First-principles data

| compound | symmetry | case | functional | V/N [Å³/atom] | observed |
|---|---|---|---|---|---|
| fluorine (F) | Fmmm, No. 69 | under 3 GPa pressure | DFT-LDA | 10.4 | - |
| TiSn | P63/mmc | - | r2SCAN meta-GGA | 22.2 | - |
| Ga₅In₃P₂As₆ | R3m, No. 160 | (0001) biaxial strain, ε = +1.6% | CAM-B3LYP | 24.8 | - |
| AgMgCsS₂ | Cmme, No. 67 | (010) biaxial strain, ε = -3% | HISS+SOC | 26.8 | - |
| In2BP3 | I-4m2 | -3% uniaxial strain along [001] | PET-OMAD-S (machine-learned potential) | 19.8 | - |
| NiRh₂YB | P4/mmm, No. 123 | -1% uniaxial deformation along [100] | DFT (PBEsol) | 13.6 | - |
| tantalum disilicide (TaSi₂) | Cmcm, No. 63 | - | DFT (PBEsol) | 14.7 | TaSi2 (P6422): volume 14.47 Å³/atom (diffraction) |
| NiHg | Pm3̄m, No. 221 | - | r2SCAN+rVV10 | 14.8 | NiHg (P4/mmm): volume 13.98 Å³/atom (diffraction) |